Calculated properties

Calculations on ordered CsBa₀.₂₅Sr₀.₇₅Bi (No. 121) (-0.8% (001) biaxial strain) with DFT-PBEsol yield a V/N of 49.0 Å3/atom. With MS0, we obtain for MnFePtAl (No. 216) a net magnetization of 1.00 μ_B/atom. Calculations on InSnCu₄ (No. 216) (at the lattice parameters of InNbCu₄) with DFT-r2SCAN yield a mean density of states in a window of roughly ±0.2 eV centred on EF of 0.232 states/eV per atom. Calculations on Ga2Al2AsSb3 (P3m1) (+1% biaxial strain in the (11-20) plane) with DFT-r2SCAN yield an εzz (z normal to the (112̄0) plane) of -0.564 %. Calculations on MgHf₂Zr (No. 99) with DFT-r2SCAN yield a basal-plane resistivity scaling figure of merit (ρ0λ) of 11.59 10⁻¹⁶ Ω m² and a ρλ product along [001] of 19.16 10⁻¹⁶ Ω m². Calculations on zinc-blende CdS (-1% (110) biaxial strain) with TPSS yield a theoretical lowest direct band-gap energy E_dir of 1.258 eV. When unstrained CdS (zincblende, F-43m) is measured, the band gap is 2.4 eV (300 K, direct). Calculations on ordered Mg₀.₂₅Cd₀.₅Hg₀.₂₅Se (No. 121) with PET-MAD-S 1.6 (machine-learned potential) (remark: without LO-TO splitting) yield a highest phonon wavenumber at q = 0 (without LO–TO splitting) of 283 cm⁻¹. With PET-OMat-S+D3(BJ) (machine-learned potential), we obtain for BaMgPH (No. 186) an elastic stiffness constant C44 of 34.74 GPa, a Poisson's ratio (Hill) of 0.225, a polycrystalline longitudinal sound velocity of 4.814 km s⁻¹, a transverse elastic wave velocity in the polycrystal of 2.867 km s⁻¹ and a Debye temperature derived from elastic moduli of 334.5 K. Calculations on Ba₂CaB₂Se₄S₂ (No. 2) with DFT-r2SCAN yield an enthalpy of formation of -1.46 eV atom⁻¹. With DFT-HSE06, we obtain for ordered Ba₀.₅Sr₁.₅Zn (No. 99) a V/N of 40.3 Å3/atom. Calculations on Ca₂BiSb₂ (No. 71) (+1.2% (100) biaxial strain) with DFT-r2SCAN yield a longest Sb bond length in the first coordination shell of 3.474 Å and an εzz (z normal to the (100) plane) of -1.105 %. Calculations on KAlSiO4 (I-4) with SCAN+rVV10 yield an enthalpy of formation of -3.10 eV atom⁻¹. As measured, KAlSiO4 (kaliophilite) has a formation enthalpy of -2121.3 kJ/mol (298 K). Calculations on ordered In₀.₂₅Al₀.₇₅P₀.₇₅Sb₀.₂₅ (No. 156) with sX-LDA yield a V/N of 23.1 Å3/atom. Calculations on Mn2CoZn (P4mm) (-1.5% biaxial strain in the (100) plane) with DFT-PBEsol (remark: doubtful; without LO-TO splitting) yield a highest phonon wavenumber at q = 0 (without LO–TO splitting) of 275 cm⁻¹. With DFT-HSE06, we obtain for Ni₃Ag₂Bi (No. 187) (remark: without LO-TO splitting) a highest phonon wavenumber at q = 0 (without LO–TO splitting) of 235 cm⁻¹. Calculations on PbP₂O₆ (No. 12) with MACE-MPA-0 (machine-learned potential) yield a V/N of 15.7 Å3/atom. When PbP2O6 (P21/c) is measured, the volume is 13.91 Å³/atom (diffraction).